PET-OMAD-S (machine-learned potential) gives NbGa3 (space group I4/mmm) an elastic constant C44 of 61.07 GPa, a Poisson's ratio (Hill average) of 0.263, a longitudinal speed of sound in a polycrystal of 5.144 km/s, a transverse speed of sound in a polycrystal of 2.917 km/s and an elastic Debye temperature of 387.6 K.
PBEsol+D3 gives ordered Mg0.5Zn0.5O (space group P3m1) (uniaxial strain ∥ [0001]: +3%) an electron effective mass of 0.25 electron masses.
PBEsol predicts that Ba2LaIrO6 (space group R-3) has a density of states within about 0.2 eV of the Fermi level of 0.383 states/eV per atom and a spin polarisation near the Fermi level of -77.59 %.
r²SCANh gives AlN a calculated smallest direct gap of 5.582 eV. Measurements on AlN (P63mc) find a band gap of 6.1 eV (wurtzite, single crystal, 1.7 K, optical reflectance plus estimated exciton binding energy).